{"formula": "NaSbTe2", "sg": "R-3m", "xc": "GGA-PBE", "computed E_gap [eV]": 0.7, "experiment": "NaSbTe2 (alloy, Fm-3m): band gap = 0.47 eV"}
{"formula": "lithium indate", "sg": "R3̄m, No. 166", "case": "[0001] axis strained uniaxially by +0.75%", "xc": "GGA-PBEsol", "elastic strain energy [meV/atom]": 0.146, "σ (uniaxial, tension positive) [GPa]": 0.987}
{"formula": "BiOBr", "sg": "Pnma", "case": "+2.25% biaxial strain in the (001) plane, other dimensions held", "xc": "GGA-PBEsol", "electron band mass [m_e]": 0.60}
{"formula": "PbTiO₂S", "sg": "Amm2, No. 38", "case": "under 4 GPa", "xc": "revTPSS", "atomic volume [Å³/atom]": 15}
{"formula": "RuCoNiSi₆", "sg": "Imm2, No. 44", "case": "under 4 GPa", "xc": "LDA", "DOS near EF (about ±0.2 eV) [states/eV per atom]": 0.337}
{"formula": "AlB2N3", "sg": "Cm", "xc": "rev-vdW-DF2", "shortest B–neighbor distance in the first coordination shell [angstrom]": 1.480, "maximum first-shell bond length around boron [angstrom]": 1.490}
{"formula": "Al₄HfZrC₅", "sg": "R3m, No. 160", "case": "under biaxial strain of -2% in the (0001) plane", "xc": "GGA-PBEsol", "a-axis length [angstrom]": 3.255, "unit-cell edge length c [angstrom]": 41.12, "theoretical density [g/cm^3]": 5.779, "nearest-neighbor distance averaged over all atoms [angstrom]": 2.056, "shortest Hf–neighbor distance in the first coordination shell [angstrom]": 2.297, "maximum first-shell bond length around hafnium [angstrom]": 2.328}
{"formula": "GaScAlInN₄", "sg": "Cm, No. 8", "xc": "GLLB-SC", "electron band mass [m_e]": 0.22}
{"formula": "GeSb₂SeTe₃", "sg": "R3m, No. 160", "case": "ε = -2.25% along [112̄0], all other strain components zero", "xc": "optB88-vdW", "elastic strain energy [meV/atom]": 3.947, "σ (uniaxial, tension positive) [GPa]": -1.833}
{"formula": "tantalum monophosphide", "sg": "I4₁md, No. 109", "case": "[100] axis strained uniaxially by -0.8%", "xc": "GGA-PBEsol", "remark": "without LO-TO splitting", "highest-frequency Γ mode without LO–TO splitting [cm-1]": 410, "experiment": "unstrained TaP (I41md): highest zone-centre phonon = 411 cm⁻¹ (single crystal, Raman at room temperature)"}
{"formula": "LiF2H", "sg": "R-3m", "xc": "GGA-PBE", "static εr": 9}
{"formula": "HfZr3N4", "sg": "P-3m1", "case": "P-3m1 order with 12% unlike pairs", "xc": "GGA-PBE", "atomic volume [Å³/atom]": 12}
{"formula": "Co", "sg": "Fm-3m", "xc": "GGA-PBE", "a-axis length [angstrom]": 3.514, "theoretical density [g/cm^3]": 9.020, "nearest-neighbor distance averaged over all atoms [angstrom]": 2.485, "shortest Co–neighbor distance in the first coordination shell [angstrom]": 2.485, "maximum first-shell bond length around cobalt [angstrom]": 2.485, "experiment": "a = 3.544 Å (β, fcc, 298 K), density = 8.8 g/cm³ (fcc, 298 K)"}
{"formula": "Li4TiO4", "sg": "Cmcm", "case": "+1% uniaxial strain along [001]", "xc": "rigid-ion Morse (force field)", "elastic strain energy [meV/atom]": 0.388, "σ (uniaxial, tension positive) [GPa]": 1.237}
{"formula": "GeSi₂N₄", "sg": "P2₁/m, No. 11", "case": "under biaxial strain of +1% in the (001) plane", "xc": "GFN1-xTB (tight binding)", "atomic volume [Å³/atom]": 12}
{"formula": "Cu₂NCl", "sg": "C2, No. 5", "xc": "GGA-PBE", "atomic volume [Å³/atom]": 15}
{"formula": "ScInGa₂O₆", "sg": "Cm, No. 8", "case": "under biaxial strain of -1% in the (001) plane", "xc": "SevenNet-0+D3(BJ) (machine-learned potential)", "elastic strain energy [meV/atom]": 1.372, "average in-plane normal stress (+ tensile, − compressive) [GPa]": -1.806}
{"formula": "GaB₃P₄", "sg": "P4̄3m, No. 215", "xc": "GGA-PBEsol", "softest optical mode frequency at q = 0 (negative if unstable) [cm-1]": 176.0}
{"formula": "Tl2Fe2Ge2O7", "sg": "Ama2", "xc": "PBE+U", "maximum site-projected spin moment [μB]": 3.720}
{"formula": "Hf₂ZrCN₂", "sg": "Imm2, No. 44", "case": "under biaxial strain of +2% in the (001) plane", "xc": "LDA", "a-axis length [angstrom]": 3.266, "unit-cell parameter b [angstrom]": 4.610, "unit-cell edge length c [angstrom]": 9.506, "theoretical density [g/cm^3]": 11.33, "nearest-neighbor distance averaged over all atoms [angstrom]": 2.255, "shortest Zr–neighbor distance in the first coordination shell [angstrom]": 2.286}
{"formula": "δ-molybdenum mononitride", "sg": "P6₃mc, No. 186", "case": "-3% biaxial strain parallel to (0001), zero out-of-plane strain", "xc": "LDA", "DOS near EF (about ±0.4 eV) [states/eV per atom]": 0.402, "elastic strain energy [meV/atom]": 48.49, "average in-plane normal stress (+ tensile, − compressive) [GPa]": -28.85}
{"formula": "Sr2PbO4-type dicadmium stannate", "xc": "r²SCAN", "G_VRH [GPa]": 53.47, "Young's modulus (Voigt–Reuss–Hill average) [GPa]": 144.2, "ν (Hill average)": 0.348, "longitudinal sound speed in the polycrystalline material [km/s]": 5.508, "S-wave velocity of the polycrystalline material [km/s]": 2.658}
{"formula": "SbY₃O₆", "sg": "R3, No. 146", "xc": "SevenNet-l3i5+D3(BJ) (machine-learned potential)", "atomic volume [Å³/atom]": 15}
{"formula": "β-Zr₂N₂S", "case": "[11̄00] axis strained uniaxially by +3%", "xc": "GGA-PBEsol", "directionally averaged hole effective mass (harmonic mean) [m_e]": 0.462}